trigonal GaSi5 (space group P-3m1) by PBEsol -> computed bandgap 0.0 eV
L12 MnNi3, biaxial ε∥ = +1.6%, (001) plane by PBEsol -> computed bandgap 0.0 eV; vs experimental value: unstrained MnNi3 (ordered fcc, Pm-3m): band gap = 0 eV (metallic, no gap)
tetragonal GaAl2As2Sb (space group I-4m2) by evGW@r2SCAN -> computed bandgap 1.9 eV
rhombohedral ordered Mg0.8Zn0.2O (space group R-3m), at 6 GPa by HSE06 -> computed bandgap 5.6 eV
hexagonal YHBr2 (space group P63/mmc) by HSE06+D3 -> computed bandgap 4.7 eV
ZrVW2 (space group P4/mmm) by HSE06 -> computed bandgap 0.0 eV
orthorhombic ordered BaSe0.25Te0.75 (space group Pmmm), biaxial ε∥ = -1.6%, (001) plane by r2SCANh -> computed bandgap 2.4 eV
Al2Se5 (space group C2/m), -3% uniaxial strain along [010] by HSE06+D3(BJ) (remark: doubtful: the k-points may have missed a band edge, or a crossing of bands) -> computed bandgap 2.1 eV
TiRh2In (space group Fm-3m), on the lattice of MgRh2In by HSE06 -> computed bandgap 0.0 eV
RbMgScCl6 (space group P312) by DD-PBE0 -> computed bandgap 7.9 eV
Mg4SSe2Te (space group P-4m2), -1.6% uniaxial strain along [110] by HSE06 -> computed bandgap 2.8 eV
Sr2CrNbO6 (space group C2/m), +3% uniaxial strain along [010], other dimensions held by r2SCAN+rVV10 (remark: not the ground state) -> computed bandgap 1.7 eV; vs experimental value: unstrained Sr2CrNbO6 (Fm-3m): band gap = 2.36 eV (diffuse reflectance)